r²SCAN run on hexagonal Pt2Te (P6_3/mmc, #194) finished: cell length a = 3.909 Å, length of lattice vector c = 8.869 Å, ρ = 14.65 g/cm³, average nearest-neighbor distance ⟨dNN⟩ = 2.693 Å
r²SCAN run on hexagonal Ti2CuAg3 (P-6m2, #187), +0.75% (11-20) biaxial strain finished: cell length a = 4.576 Å, length of lattice vector c = 5.366 Å, ρ = 8.298 g/cm³, average nearest-neighbor distance ⟨dNN⟩ = 2.605 Å, minimum first-shell distance around Cu = 2.628 Å, maximum distance from Cu to its first-shell neighbors = 2.959 Å
r²SCAN run on NaAlS2 (R-3m) finished: cell length a = 3.549 Å, length of lattice vector c = 19.56 Å, ρ = 2.664 g/cm³, average nearest-neighbor distance ⟨dNN⟩ = 2.533 Å
r²SCAN run on ZrAuAl (P63/mmc) finished: cell length a = 4.429 Å, length of lattice vector c = 6.502 Å, ρ = 9.476 g/cm³, average nearest-neighbor distance ⟨dNN⟩ = 2.715 Å, minimum first-shell distance around Au = 2.557 Å, maximum distance from Au to its first-shell neighbors = 2.557 Å
r²SCAN run on orthorhombic GaAl2P3 (C222, #21) finished: cell length a = 5.471 Å, cell parameter along the b axis = 16.41 Å, length of lattice vector c = 5.470 Å, ρ = 2.929 g/cm³, average nearest-neighbor distance ⟨dNN⟩ = 2.368 Å
HSE06 run on tetragonal KMgAgTe2 (I-4m2, #119) finished: cell length a = 4.519 Å, length of lattice vector c = 15.38 Å, ρ = 4.510 g/cm³, average nearest-neighbor distance ⟨dNN⟩ = 3.050 Å, mean interatomic distance between potassium and its 8 nearest neighbouring atoms = 3.822 Å
r²SCAN run on LaZnAl (Imm2) finished: cell length a = 4.674 Å, cell parameter along the b axis = 7.768 Å, length of lattice vector c = 7.604 Å, ρ = 5.564 g/cm³, average nearest-neighbor distance ⟨dNN⟩ = 2.820 Å, minimum first-shell distance around Zn = 2.644 Å
r²SCAN run on orthorhombic K2InGaH4 (Amm2, #38) finished: cell length a = 4.753 Å, cell parameter along the b axis = 5.471 Å, length of lattice vector c = 12.21 Å, ρ = 2.790 g/cm³, average nearest-neighbor distance ⟨dNN⟩ = 1.992 Å
r²SCAN run on rhombohedral In5PSb4 (R3m, #160) finished: cell length a = 4.547 Å, length of lattice vector c = 55.72 Å, ρ = 5.453 g/cm³, average nearest-neighbor distance ⟨dNN⟩ = 2.750 Å
r²SCAN run on orthorhombic Ru7Ir (Fmm2, #42) finished: cell length a = 5.417 Å, cell parameter along the b axis = 8.549 Å, length of lattice vector c = 9.378 Å, ρ = 13.76 g/cm³, average nearest-neighbor distance ⟨dNN⟩ = 2.646 Å
r²SCAN run on In4AsSb3 (Pmm2), +1% biaxial strain in the (001) plane finished: cell length a = 4.604 Å, cell parameter along the b axis = 9.228 Å, length of lattice vector c = 6.357 Å, ρ = 5.530 g/cm³, average nearest-neighbor distance ⟨dNN⟩ = 2.756 Å, minimum first-shell distance around Sb = 2.827 Å
r²SCAN run on rhombohedral CdZn3SeTe3 (R3m, #160), P = 2 GPa finished: cell length a = 4.275 Å, length of lattice vector c = 41.85 Å, ρ = 5.793 g/cm³, average nearest-neighbor distance ⟨dNN⟩ = 2.568 Å, minimum first-shell distance around Zn = 2.427 Å, maximum distance from Zn to its first-shell neighbors = 2.618 Å
r²SCAN run on orthorhombic CaCu2In (Pmma, #51) finished: cell length a = 5.151 Å, cell parameter along the b axis = 4.101 Å, length of lattice vector c = 7.226 Å, ρ = 6.135 g/cm³, average nearest-neighbor distance ⟨dNN⟩ = 2.657 Å, mean interatomic distance between calcium and its 13 nearest neighbouring atoms = 3.197 Å
r²SCAN run on CdZn2Se3 (Imm2), at 4 GPa finished: cell length a = 4.009 Å, cell parameter along the b axis = 12.10 Å, length of lattice vector c = 5.738 Å, ρ = 5.727 g/cm³, average nearest-neighbor distance ⟨dNN⟩ = 2.437 Å, minimum first-shell distance around Se = 2.404 Å
r²SCAN run on rhombohedral In2Al3AsSb4 (R3m, #160) finished: cell length a = 4.403 Å, length of lattice vector c = 54.15 Å, ρ = 4.782 g/cm³, average nearest-neighbor distance ⟨dNN⟩ = 2.669 Å
r²SCAN run on triclinic PdAu4Sn (P-1, #2) finished: cell length a = 4.184 Å, cell parameter along the b axis = 5.235 Å, length of lattice vector c = 5.680 Å, ρ = 15.72 g/cm³, average nearest-neighbor distance ⟨dNN⟩ = 2.809 Å, mean interatomic distance between tin and its 12 nearest neighbouring atoms = 2.943 Å
r²SCAN run on scheelite-type YVO4 (I41/a), +1% uniaxial strain along [001] finished: cell length a = 5.015 Å, length of lattice vector c = 11.31 Å, ρ = 4.758 g/cm³, average nearest-neighbor distance ⟨dNN⟩ = 1.826 Å, minimum first-shell distance around V = 1.722 Å, maximum distance from V to its first-shell neighbors = 1.722 Å [experimental value: unstrained YVO4 (I41/a): a = 5.032, c = 11.233 Å (powder, synchrotron X-ray diffraction); unstrained YVO4 (I41/amd): density 4.22 g/cm³ (298 K)]
r²SCAN run on tetragonal YNbO4 (I41/a), +2.4% biaxial strain in the (001) plane finished: cell length a = 5.323 Å, length of lattice vector c = 10.82 Å, ρ = 5.324 g/cm³, average nearest-neighbor distance ⟨dNN⟩ = 1.962 Å, minimum first-shell distance around Y = 2.368 Å, maximum distance from Y to its first-shell neighbors = 2.407 Å [experimental value: unstrained YNbO4 (fergusonite, tetragonal, I41/a): density 5.7 g/cm³ (natural mineral); unstrained YNbO4 (fergusonite-(Y), scheelite type, I41/a): a = 5.16, c = 10.89 Å]
HSE06+D3 run on rhombohedral zirconium(IV) selenide (R-3m, #166), -0.75% (0001) biaxial strain finished: cell length a = 3.748 Å, length of lattice vector c = 19.53 Å, ρ = 5.225 g/cm³, average nearest-neighbor distance ⟨dNN⟩ = 2.678 Å, minimum first-shell distance around Zr = 2.678 Å, maximum distance from Zr to its first-shell neighbors = 2.678 Å [experimental value: unstrained ZrSe2 (hexagonal, P-3m1): density 5.48 g/cm³]
r²SCAN run on hexagonal Hf6PtAl2 (P-62m, #189) finished: cell length a = 7.917 Å, length of lattice vector c = 3.338 Å, ρ = 12.10 g/cm³, average nearest-neighbor distance ⟨dNN⟩ = 2.830 Å [experimental value: a = 7.905, c = 3.344 Å (polycrystal, X-ray powder diffraction)]
HSE06 run on monoclinic Mg5HgO6 (C2/m, #12) finished: cell length a = 5.341 Å, cell parameter along the b axis = 9.196 Å, length of lattice vector c = 5.323 Å, ρ = 5.657 g/cm³, average nearest-neighbor distance ⟨dNN⟩ = 2.067 Å, angle β between the conventional lattice vectors a and c = 110.2 deg
HSE06 run on trigonal MgZn3Se3Te (P3m1, #156), +1% (11-20) biaxial strain finished: cell length a = 4.178 Å, length of lattice vector c = 13.74 Å, ρ = 4.719 g/cm³, average nearest-neighbor distance ⟨dNN⟩ = 2.519 Å, minimum first-shell distance around Se = 2.483 Å, maximum distance from Se to its first-shell neighbors = 2.609 Å
r²SCAN run on Mg2Cd2SSe3 (P3m1), +1% biaxial strain in the (11-20) plane finished: cell length a = 4.258 Å, length of lattice vector c = 13.86 Å, ρ = 4.182 g/cm³, average nearest-neighbor distance ⟨dNN⟩ = 2.565 Å, minimum first-shell distance around Cd = 2.575 Å, maximum distance from Cd to its first-shell neighbors = 2.670 Å
r²SCAN run on orthorhombic InAl3N4 (Amm2, #38), +3% (001) biaxial strain finished: cell length a = 3.288 Å, cell parameter along the b axis = 6.613 Å, length of lattice vector c = 8.750 Å, ρ = 4.395 g/cm³, average nearest-neighbor distance ⟨dNN⟩ = 1.932 Å, minimum first-shell distance around N = 1.870 Å